Simulation summary

r2SCAN predicts that In₆WO₁₂ (space group R3̄, No. 148) (-3.6% uniaxial strain along [0001]) has a cell parameter a of 9.640 Å, a unit cell dimension c of 8.628 Å, a density of 7.639 g cm⁻³, an average distance from each atom to its closest neighbor of 2.026 Å, a min. In–1NN distance of 2.088 Å and a distance from indium to the furthest atom in its first coordination sphere of 2.302 Å. Experimentally, unstrained In6WO12 (R-3) has a = 9.472, c = 8.939 Å (diffraction).
r2SCAN predicts that TaNb₃As₂P₂ (space group Cm, No. 8) (-3.6% biaxial strain in the (001) plane) has a cell parameter a of 11.65 Å, a b-axis length of 3.265 Å, a unit cell dimension c of 7.002 Å, a density of 8.695 g cm⁻³, an average distance from each atom to its closest neighbor of 2.517 Å and a min. Nb–1NN distance of 2.487 Å.
r2SCAN predicts that MnCo₂Sn₃ (space group Cmmm, No. 65) (+2% biaxial strain in the (100) plane) has a cell parameter a of 5.455 Å, a b-axis length of 9.025 Å, a unit cell dimension c of 4.449 Å, a density of 8.019 g cm⁻³, an average distance from each atom to its closest neighbor of 2.655 Å and a min. Sn–1NN distance of 2.636 Å.
r2SCAN gives CrB-type VB (space group Cmcm) (-1.6% uniaxial strain along [010]) a cell parameter a of 3.041 Å, a b-axis length of 7.877 Å, a unit cell dimension c of 2.961 Å, a density of 5.784 g cm⁻³, an average distance from each atom to its closest neighbor of 2.004 Å and a min. V–1NN distance of 2.223 Å. As measured, VB (Cmcm) has a = 3.1, b = 8.17, c = 2.98 Å (diffraction, on the paper's own axes). As measured, unstrained VB (Cmcm) has a density of 5.62 g/cm³ (X-ray density).
r2SCAN predicts that In6GaAs7 (space group R3m) has a cell parameter a of 4.278 Å, a unit cell dimension c of 73.40 Å, a density of 5.495 g cm⁻³ and an average distance from each atom to its closest neighbor of 2.602 Å.
r2SCAN predicts that CsKRb₂Li₄Te₄ (space group I4mm, No. 107) (+1.5% biaxial strain in the (001) plane) has a cell parameter a of 7.115 Å, a unit cell dimension c of 15.83 Å, a density of 3.651 g cm⁻³, an average distance from each atom to its closest neighbor of 3.145 Å, a min. Cs–1NN distance of 3.732 Å and a distance from cesium to the furthest atom in its first coordination sphere of 3.794 Å.
PBEsol gives MgHg3Se2Te2 (space group P3m1) (at 8 GPa) a cell parameter a of 4.253 Å, a unit cell dimension c of 14.01 Å, a density of 7.866 g cm⁻³, an average distance from each atom to its closest neighbor of 2.587 Å and a mean distance between the mercury site and the 4 closest atoms of 2.608 Å.
r2SCAN+D3(BJ) predicts that Sb₂AsS₂ (space group C2/m, No. 12) has a cell parameter a of 10.87 Å, a b-axis length of 3.945 Å, a unit cell dimension c of 12.53 Å, a density of 5.199 g cm⁻³, an average distance from each atom to its closest neighbor of 2.459 Å and an angle between the a and c axes of the conventional cell of 114.5 °. Measurements on it find a density of 5.21 g/cm³ (pääkkönenite, X-ray density).